At the HSE06 level, Zn5STe4 (R3m) shows a min. optical phonon freq. at Γ (imag. as negative) of 32.13 cm^-1.

At the SevenNet-0 (machine-learned potential) level, CdHgSe2 (P4/mmm) shows an atomic volume of 24.4 A^3/atom.

At the r2SCAN level, Ga2AlN2As (P3m1, No. 156) (on the lattice of Ga2AlN2P) shows a DOS near E_F (about ±0.2 eV) of 0.126 states/eV per atom.

According to PBEsol, HfZr2TiN2 (Amm2, No. 38) (remark: without LO-TO splitting) has a highest Γ-point phonon frequency of 573 cm^-1.

At the MACE-MPA-0 (machine-learned potential) level, Mo2RuNi (I4/mmm, No. 139) shows an atomic volume of 14.1 A^3/atom.

According to PBEsol, LiIrSe2 (R-3m, No. 166) (-1.5% biaxial strain in the (11-20) plane) (remark: without LO-TO splitting) has a highest Γ-point phonon frequency of 218 cm^-1.

At the r2SCAN level, Be3Zn3Se5Te (P3m1, No. 156) shows a mass per unit volume of 4.934 g cm⁻³, a mean nearest-neighbour (NN) spacing of 2.324 Å, a lattice parameter along the a axis of 3.877 Å, a unit cell dimension c of 19.27 Å and a mean Be-site bond distance (CN = 4) of 2.316 Å.

At the optB88-vdW level, filled β-cristobalite-type CsTaN2 (Fd-3m) shows a calculated bandgap energy of 2.07 eV. When CsTaN2 (Fd-3m) is measured, the band gap is 2.2 eV (powder, diffuse reflectance).

At the PBEsol level, BaSr2NiO4 (C2/c, No. 15) (at 7.5 GPa) shows a min. optical phonon freq. at Γ (imag. as negative) of 83.57 cm^-1.

At the HISS level, La2MnFeO6 (R-3, No. 148) shows a maximum site-projected spin moment of 3.542 Bohr magnetons.

At the r2SCAN+D3(BJ)-ATM level, KNaMgSiS4 (I222) (remark: doubtful) shows an average electron effective mass of 0.57 m₀.

According to PBEsol, yttrium oxyselenide (Y2O2Se) (P-3m1, No. 164) has a calculated bandgap energy of 2.04 eV.